{"compound": "VMnP2", "space_group": "P-3m1", "method": "DFT-PBE", "net magnetization [μB per atom]": 0.40}
{"compound": "NiClI", "system": "two-dimensional (2D) nanosheet, in-plane ε_xx = ε_yy = -0.5%", "method": "DFT-PBEsol", "net magnetization [μB per atom]": 0.65}
{"compound": "NiCo2Ru", "space_group": "P-6m2", "method": "WC", "net magnetization [μB per atom]": 0.86}
{"compound": "PtNi", "space_group": "P-6m2", "method": "DFT-r2SCAN", "net magnetization [μB per atom]": 0.57, "measured": "Ni0.5Pt0.5 (alloy, Fm-3m): saturation moment per atom 0.22 μB (average moment per atom)"}